beta-InSe (P63/mmc), sheet, 3 layers | DFT-HSE06 | calculated minimum direct energy gap: 1.632 eV [observed: bulk InSe (P63/mmc): band gap 1.27 eV (300 K, optical absorption)]
WC-type tantalum nitride(11-20) surface, 8.8 Å film | DFT-PBEsol | average nearest-neighbor distance ⟨dNN⟩: 2.144 angstrom | film thickness (nucleus to nucleus): 7.138 angstrom | minimum distance between any two atoms: 2.051 angstrom
GaAlO3 (R3c, No. 161), substitutional Si on the Al site (Si_Al), 1 in 8 | DFT-PBEsol | lattice parameter a: 4.906 angstrom | unit cell dimension c: 13.21 angstrom | average distance from the dopant site to its 6 nearest neighbors: 1.831 angstrom | relative variation of the volume per atom: 0.729 %
Pb2SnS2Te(11-20) surface (P3m1, No. 156), 8.7 Å film | HSE03 | calculated bandgap energy: 1.32 eV
orthorhombic vanadium pentoxide(010) surface (Pmmn, No. 59), 5.8 Å film | DFT-r2SCAN | calculated bandgap energy: 1.74 eV [observed: bulk V2O5 (Pmmn): band gap 2.34 eV]
Ti2AlN3 (P-1, No. 2), neutral vacancy on the Al sublattice (V_Al), 36-atom cell, from the pure elements | DFT-PBE | formation enthalpy: 0.65 eV
WMo2S3Se3 (Cm, No. 8) | rev-vdW-DF2 (remark: doubtful) | electron effective mass m*: 0.58 m₀
GeSi4C (Imm2, No. 44), neutral Si antisite on the Ge site (Si_Ge), 30-atom cell | DFT-r2SCAN | density of electronic states g(E) within roughly 0.4 eV on either side of the Fermi level: 0.051 states/eV per atom
ScZnAlO4 (R3m, No. 160), neutral vacancy on the Al sublattice (V_Al), 28-atom cell | DFT-r2SCAN | total magnetic moment per cell: 3 μB | largest local spin magnetic moment μ_spin: 0.338 μB
GeBrI (P3m1, No. 156), ultrathin sheet, 2 layers | HSE06@PBE | calculated bandgap energy: 2.71 eV
CuAl6(100) surface (C2/m, No. 12), 11.2 Å film | DFT-PBEsol | density of electronic states g(E) within roughly 0.2 eV on either side of the Fermi level: 0.399 states/eV per atom
GeSiO4(110) surface (C2221, No. 20), 15.2 Å film | DFT-PBE | calculated bandgap energy: 4.09 eV